DFT results

formula  space group  case  theory  remark  mean atomic volume [A^3/atom]  lab value
HfFe₃PtNi  Pmm2, #25  at 2.5 GPa  MACE-MPA-0 (machine-learned potential)  doubtful: it relaxed to a cell whose proportions differ from the given one's by over 8%  13.7  -
C₁₈H₁₀Cl₂O₂Se₂  P1̄, #2  -  rVV10  -  11.3  -
Sn₂MnReO₆  Fm3̄m, #225  -  CHGNet 0.3.0 (machine-learned potential)  -  13.6  -
C₁₂H₁₂Se₄  C2/m, #12  at 4.5 GPa  HSE06+D3  -  9.8  -
Rb₄PtAs₂  R3̄m, #166  at 6 GPa  PET-OMat-S (machine-learned potential)  -  32.2  -
δ-AuSn  P6₃/mmc, #194  +1.5% uniaxial strain along [0001]  LAK  -  25.1  unstrained AuSn (P63/mmc): volume 22.35 Å³/atom (diffraction)
SrSe₂  C2/c, #15  -  r²SCAN  -  29.4  -
Li₂AlBSe₄  I4̄, #82  -  r²SCAN0  -  20.2  -
Cd₅BeS₃Te₃  Cm, #8  -2.4% biaxial strain in the (001) plane  r²SCAN  -  27.1  -
Zn3STe2  Imm2  -  r²SCAN  -  25.3  -
AgZn₂GaO₄  I4̄2m, #121  at 8 GPa  PBEsol  -  11.9  -
USi₃  Pm3̄m, #221  +1.5% biaxial strain in the (001) plane  HSE06  doubtful: the cells may be in different spin or electronic states, so their differences needn't come from the stated change  16.0  unstrained USi3 (Pm-3m): volume 16.44 Å³/atom (diffraction)
V2Ti2O7  Fd-3m  -  HSE06  -  10.1  -
Nb5Cu3  P4/mmm  -  r²SCAN  -  15.6  -
ordered In₀.₅Ga₀.₅P  R3m, #160  -  PBEsol  -  22.7  -
Ir₂In₅  C2/c, #15  -  PET-OMat-S (machine-learned potential)  -  21.3  -